DFT results

Formula & Symmetry & System & Method & Remark & net magnetization [Bohr magnetons per atom] & measured \\
\hline
Na$_{2}$Li$_{3}$RuO$_{4}$ & C2 & - & GGA-PBEsol & - & 0.30 & - \\
Ca$_{2}$ScOsO$_{6}$(0 1 0) surface & P2$_{1}$/c & 8.4 Å thick film & HSE & not the ground state & 0.30 & - \\
KTbS$_{2}$ & R-3m & - & r²SCAN & - & 1.50 & - \\
Mn$_{2}$Fe$_{3}$ & C2/m & - & GGA-PBEsol & - & 1.59 & - \\
Ni$_{5}$Sn(1 0 0) surface & Cmmm & 7.3 Å thick film & HSE & doubtful: the run may have ended in a false, metastable or unconverged electronic or spin state & 0.56 & - \\
WRh$_{8}$ & - & (110) surface slab, film thickness ~11 Å, {100}-oriented with respect to the parent cubic axes, Co in place of the outermost Rh & r²SCAN & - & 0.75 & - \\
HfZrVTe$_{6}$ & Cm & - & HSE06+D3(BJ) & - & 0.20 & - \\
trirutile NiSb$_{2}$O$_{6}$(1 0 0) surface & - & 9.3 Å thick film & r²SCAN & - & 0.22 & - \\
Co$_{3}$Ni(1 0 0) surface & Pmmn & 11.9 Å thick film & r2SCAN+rVV10 & - & 1.53 & - \\
MnCoGe & Pnma & - & r²SCAN & - & 1.33 & saturation moment per atom = 1.287 μB (orthorhombic TiNiSi-type, literature measurement) \\
VMn3Te8 & R-3m & sheet, 2 layers & r2SCAN+rVV10 & - & 0.89 & - \\
K2RuBr6 & C2/m & (110) surface, 11.7 Å film & vdW-DF & - & 0.22 & - \\
Np$_{2}$Pt$_{2}$In(1 0 0) surface & P4/mbm & 7.6 Å thick film & HSE & not the ground state & 1.68 & - \\
Pu2Pd2In & P4/mbm & - & LDA & not the ground state & 2.13 & - \\
VAl5 & P6322 & - & LDA & - & 0.06 & - \\
TaCoNi & I4mm & - & GGA-PBEsol & - & 0.10 & - \\
CuTa$_{2}$O$_{6}$(0 0 1) surface & P-1 & 11.9 Å thick film & HSE & not the ground state & 0.11 & - \\
K$_{3}$NiO$_{2}$(1 0 0) surface & P4$_{2}$/mnm & 6.0 Å thick film & GGA-PBEsol & - & 0.17 & - \\
Co$_{7}$Cu$_{2}$Ag & Amm2 & - & r²SCAN & - & 1.28 & - \\
Fe2Co2Ni & R3m & (11-20) surface, 6.2 Å film & GGA-PBEsol & - & 1.89 & - \\
In2V2O7 & C2/m & (110) surface, 5.1 Å film & vdW-DF-cx & - & 0.00 & - \\
Co2Ni & I41/amd & (001) surface, 5.2 Å film & r²SCAN & doubtful & 1.53 & - \\
Co$_{5}$Pd(10-10) surface & P-3m1 & 13.1 Å thick film & HSE & doubtful: the cells may be in different spin or electronic states, so their differences needn't come from the stated change & 1.71 & - \\
CoNi$_{3}$Cu$_{2}$(1 1 0) surface & P4mm & 5.2 Å thick film & GAM & - & 0.66 & - \\